First-principles data

Compound  Symmetry  Case  Theory  Remark  Result  expt.
Mg2RuGa  No. 194  -  PET-OMAD-S (machine-learned potential)  without LO-TO splitting  top zone-centre optical mode 307 1/cm  -
Ba2AuO2I  No. 166  -  MACE-MPA-0 (machine-learned potential)  -  shear modulus (VRH average) 12.60 GPa; Hill Young's modulus EH 34.14 GPa; c11 57.13 GPa; c12 31.76 GPa; c13 26.40 GPa; c33 69.03 GPa  -
Pd8Sn3  No. 12  -  r2SCAN  -  shortest Pd nearest-neighbour distance 2.714 Å; longest Pd–neighbour distance in the first coordination sphere 3.011 Å  -
tetragonal calcium titanate  No. 140  ε = +2.4% along [100], all other strain components zero  GW (G0W0 from r²SCAN)  -  theoretical lowest direct band-gap energy E_dir 3.872 eV  unstrained CaTiO3 (orthorhombic perovskite, Pnma): smallest direct gap 3.5 eV (Gamma-Gamma, approximate)
Ag2Bi2O2SSe  No. 99  -  r²SCAN+D3(BJ)  -  ΔEf -0.76 eV/atom  -
LaF3  P63/m  -  PBEsol+SOC  -  theoretical lowest direct band-gap energy E_dir 6.746 eV  LaF3 (P-3c1): optical gap 10.1 eV (295 K, synchrotron VUV absorption edge)
C9H10N2  No. 4  -  rVV10  -  atomic volume 9.0 Å³/atom  volume 9.33 Å³/atom (153 K, diffraction)
Co4AgRu5  No. 123  -  PBEsol  -  atomic volume 12.4 Å³/atom  -
Pb2Sn4Zn2SeS7  No. 1  -  M06-HF  -  theoretical lowest direct band-gap energy E_dir 5.994 eV  -
HgScAu  No. 63  -  MACE-MPA-0 (machine-learned potential)  -  B0 85 GPa  -
Cs2CrBr6  No. 225  uniaxially strained by +2% along [110]  optB88-vdW  -  atomic volume 31.7 Å³/atom  -
Mg3Ag2P2Se  No. 123  -  SevenNet-l3i5 (machine-learned potential)  without LO-TO splitting  top zone-centre optical mode 303 1/cm  -
Pb2HgSe2Te  No. 8  -  PET-MAD-S 1.6 (machine-learned potential)  -  ΔEf -0.43 eV/atom  -
VWS3Se  No. 160  fixed NbWS3Se cell  rev-vdW-DF2  -  mean nearest-neighbour distance 2.423 Å; average V-site bond length (6 nearest neighbors) 2.433 Å  -
Ge3Cl8  No. 219  at p = 4 GPa  GW (G0W0 from PBE)  -  theoretical lowest direct band-gap energy E_dir 6.047 eV  -
La2CuN3  No. 71  -1.2% equibiaxial strain in (100)  r2SCAN  -  longest Cu–neighbour distance in the first coordination sphere 1.971 Å; εzz (z normal to the (100) plane) 0.942 %  -
Sc3FeIn  No. 221  -  PBEsol  -  atomic volume 21.5 Å³/atom  -
Pt5FeZn4  No. 123  -  MS0  -  mean density of states in a window of roughly ±0.2 eV centred on EF 0.308 states/eV per atom; spin polarisation of the electronic states near the Fermi level -24.00 %; max. atomic spin moment ms 3.285 μ_B  -
Pd3NiAu2  No. 123  -  r2SCAN  -  atomic volume 15.2 Å³/atom  -
ordered CdSe0.5Te0.5  No. 115  uniaxially strained by +2% along [100]  CHGNet 0.3.0+D3(BJ) (machine-learned potential)  -  lowest zone-center optical phonon frequency (negative if imaginary) 12.54 1/cm  -
CaFe4Sb12  Im-3  -  r2SCAN  doubtful: the average over energy may be far from the value at the Fermi level itself, and can even change the other way  mean density of states in a window of roughly ±0.4 eV centred on EF 0.422 states/eV per atom  -
V3NiN  No. 221  fixed V3PtN cell  r2SCAN  doubtful: the cells may be in different spin or electronic states, so their differences needn't come from the stated change  B0 194 GPa  -
Mg3Lu4Al  No. 123  -  HSE06  -  lowest zone-center optical phonon frequency (negative if imaginary) 58.42 1/cm  -
MgCd3Zn2S6  No. 156  -2% equibiaxial strain in (11-20)  r2SCAN  -  atomic volume 22.6 Å³/atom  -